Calculated properties

When orthorhombic ordered Hf0.25Ti0.75O2 (#65) (+1.5% biaxial strain in the (010) plane) is calculated with GGA-PBE, the orientationally averaged effective hole mass (harmonic average) is 2.514 m_0, the strain energy Es is 8.724 meV atom⁻¹ and the average in-plane normal stress (+ tensile, − compressive) is 8.076 GPa.

We ran GGA-PBEsol on tetragonal TiPb3O5 (#140) and found that its lattice constant a is 6.911 Å, its lattice parameter c is 11.53 Å, its theoretical density is 9.041 g cm⁻³ and its mean nearest-neighbour (NN) spacing is 2.127 Å.

When Zr4MgAlC2 (P-6m2) is calculated with GGA-PBEsol (remark: doubtful: it includes the strain energy of another functional's geometry), the ΔEf is -0.6 eV atom⁻¹.

We ran GFN1-xTB (tight binding) on orthorhombic AlB5N6 (#38) (remark: doubtful: it relaxed to a cell whose proportions differ from the given one's by over 8%) and found that its me* is 1.25 m_0.

When rhombohedral ordered Ga0.5Al0.5Sb (#160) is calculated with GGA-PBE, the computed direct band gap is 0.166 eV.

When GaAlAs2 (P3m1) (P3m1 order with 33% unlike pairs) is calculated with MACE-MPA-0 (machine-learned potential), the ΔEf is -0.4 eV atom⁻¹.

We ran DFT-LDA on trigonal InNaI4 (#156) (remark: doubtful) and found that its frequency of the lowest Γ-point optical mode (negative values denote imaginary frequencies) is 26.89 cm⁻¹.

When KNbO3 (Pm-3m) is calculated with HSE06 hybrid DFT, the computed band gap is 2.7 eV.

We ran GW (G0W0 from PBE) on tetragonal LiSbO2 (#99) and found that its computed band gap is 2.4 eV.

We ran r2SCAN+D3(BJ) on rhombohedral CuIr (#166) and found that its volume is 13 Å^3/atom.

We ran r2SCAN meta-GGA on B2 AlCo (#221) and found that its electronic density of states near the Fermi level (within about 0.2 eV) is 0.355 states/eV per atom and its mean magnitude of the group velocity on the Fermi surface is 3.293 10⁵ m/s.

When rhombohedral ordered ZnSn0.5Ge0.5O3 (#146) is calculated with GGA-PBE, the me* is 0.19 m_0.

When HfTiS4 (Pc) is calculated with GGA-PBE, the orientationally averaged effective hole mass (harmonic average) is 0.395 m_0.

We ran GGA-PBEsol on alpha-Sn (Fd-3m) and found that its mean nearest-neighbour (NN) spacing is 2.831 Å, its lattice constant a is 6.537 Å and its mean Sn-site bond distance (CN = 4) is 2.831 Å. Experimentally, it has a = 6.483 Å (90 K).

We ran GGA-PBEsol on cubic PbGe (#216) (remark: without LO-TO splitting) and found that its highest phonon wavenumber at q = 0 (without LO–TO splitting) is 179 cm⁻¹.

We ran GGA-PBE on a sheet of BiSbSeTe2 (+1.5% biaxial strain in its plane) and found that its me* is 0.09 m_0.